{"compound": "Co1 Se1 Te1", "space_group": "P2/m", "method": "r²SCAN", "formation energy per atom [eV atom⁻¹]": -0.20}
{"compound": "Fe5Al8", "space_group": "I-43m", "method": "r²SCAN", "formation energy per atom [eV atom⁻¹]": -0.21}
{"compound": "Li4MnFe3O8", "space_group": "P-1", "method": "r2SCAN+U", "formation energy per atom [eV atom⁻¹]": -1.98}
{"compound": "Cs1 F6 Fe1 Mg1", "space_group": "Imma", "method": "r2SCAN+U", "formation energy per atom [eV atom⁻¹]": -3.20}
{"compound": "Ba2 O6 Os1 Sc1", "space_group": "I4/mmm", "method": "r²SCAN", "formation energy per atom [eV atom⁻¹]": -2.78}
{"compound": "C2 Te1 Y2", "space_group": "C2/m", "method": "r²SCAN", "formation energy per atom [eV atom⁻¹]": -0.93}
{"compound": "In1 Te3 Tl5", "space_group": "P31m", "method": "r2SCAN+rVV10", "formation energy per atom [eV atom⁻¹]": -0.31}
{"compound": "Ag4 As1 K1 O4", "space_group": "F-43m", "method": "r²SCAN", "formation energy per atom [eV atom⁻¹]": -0.81}
{"compound": "WIrB4", "space_group": "Pmma", "method": "r²SCAN", "formation energy per atom [eV atom⁻¹]": -0.29}
{"compound": "Li2C2O4", "space_group": "Pnnm", "measured": "Li2C2O4 (P21/c): formation enthalpy -1375 kJ/mol (powder, 298.15 K, solution calorimetry)", "method": "HSE06", "formation energy per atom [eV atom⁻¹]": -1.67}
{"compound": "P1 Ti3", "space_group": "I-4", "method": "r²SCAN", "formation energy per atom [eV atom⁻¹]": -0.91}
{"compound": "ordered MnAs0.5P0.5", "space_group": "Pmmn", "method": "r²SCAN", "formation energy per atom [eV atom⁻¹]": -0.49}
{"compound": "LuSc2O3Cl3", "space_group": "Pmmn", "method": "r2SCAN+rVV10", "formation energy per atom [eV atom⁻¹]": -3.34}
{"compound": "Sm2O3", "space_group": "C2/m", "measured": "formation enthalpy -1823.6 kJ/mol (monoclinic, 298 K)", "method": "PBE", "formation energy per atom [eV atom⁻¹]": -3.38}
{"compound": "O3 Sr1 Ti1", "space_group": "Ima2", "measured": "O3 Sr1 Ti1 (Pm-3m): formation enthalpy -1671 kJ/mol (298 K, Kubaschewski's thermochemical tables)", "method": "r²SCAN", "formation energy per atom [eV atom⁻¹]": -3.45}
{"compound": "Cs3CuSe2", "space_group": "R-3c", "method": "PBE", "formation energy per atom [eV atom⁻¹]": -0.93}